First-principles data

formula, space group, expt., method, calculated band gap [eV]
monoclinic I2O5, C2, -, DD-r²SCANH with spin-orbit coupling, 4.90
hexagonal CsLi(NH2)2, P6_222, -, HSE06, 3.81
orthorhombic SrCaSn, Pnma, -, HSE06, 0.64
LiSr2AgAs2, P-6m2, -, HSE06, 1.01
orthorhombic HgZnS2, Pmc2_1, -, HSE06, 1.64
double perovskite Ba2CaTeO6, -, -, HSE06, 5.36
trigonal BaGaSiH, P3m1, -, HSE06, 1.00
ullmannite-type BiIrTe, -, -, HSE06, 0.98
orthorhombic CaPdGa, Pnma, -, r2SCAN, 0.00
NaAlS2, Cc, -, HSE06, 4.36
Na2NiTe2, Cmc21, -, r2SCAN, 0.57
MgPdF4, I-4, -, HSE06, 2.99
tetragonal Cs3Sn2Cl7, I4/mmm, -, HSE06, 1.73
tetragonal Ti2Ir2ZnSn2, I-42d, -, HSE06, 1.23
cubic Tl4ICl3, Im-3m, -, HSE06, 2.25
CaBeC, P63/mmc, -, HSE06, 0.06
tetragonal Li3HgBi2, P4/mmm, -, r²SCAN+rVV10, 0.00
monoclinic PdSeS, P2_1, "PdSeS (alloy, Pbca): band gap = 0.65 eV", r²SCAN+rVV10, 0.64
rhombohedral AgHf4N3, R-3m, -, r2SCAN, 0.00
K2NiS2, Ibam, -, r²SCANh, 2.29
hexagonal NaNbSe2, P6_3/mmc, -, HSE06, 0.96
tetragonal Cd3ZnTe4, I-42m, -, DD-r²SCANH with spin-orbit coupling, 1.70
orthorhombic HgZnAs4, F222, -, r²SCAN+rVV10, 0.00
orthorhombic CsNO2, Amm2, -, DD-r²SCANH with spin-orbit coupling, 6.87